Calculated properties

Task: estimate the hybrid DFT (HSE06) result for HfMnAu4 (P4/mmm).
Answer: net spin moment 0.73 μ_B/atom

Task: estimate the r2SCAN+rVV10 result for cubic perovskite BaMoO3 (Pm-3m).
Answer: DOS near E_F (about ±0.4 eV) 0.394 states/eV per atom

As measured, HgS (F-43m) has an optical gap of 0.54 eV (film, absorption edge from transmission and reflection).
Task: estimate the HSEsol result for zinc blende HgS.
Answer: calculated band gap 0.33 eV

Q: What does SOGGA give for CaPdAuZn (R3m) (fixed CaPdCuZn cell)?
A: The DOS near E_F (about ±0.2 eV) is 0.357 states/eV per atom and the Fermi-surface average of v_F is 7.719 10⁵ m/s.

Q: What does r2SCAN+D3(BJ)-ATM give for CaWO4 (P2/c)?
A: The calculated minimum direct band gap is 3.984 eV.

Q: What does DFT (r2SCAN) give for La2Sc3P4As (Imm2) (+2.4% biaxial strain in the (010) plane, other dimensions held) (remark: without LO-TO splitting)?
A: The top zone-centre optical mode is 306 1/cm.

Q: What does hybrid DFT (HSE06) give for LT-TiPtGe ((110)-plane biaxial strain: +3%, cell clamped out of plane)?
A: The calculated band gap is 1.39 eV.

Task: estimate the Stillinger-Weber (force field) result for Hg3ZnS3Te (R3m).
Answer: average volume per atom 25.7 Å3/atom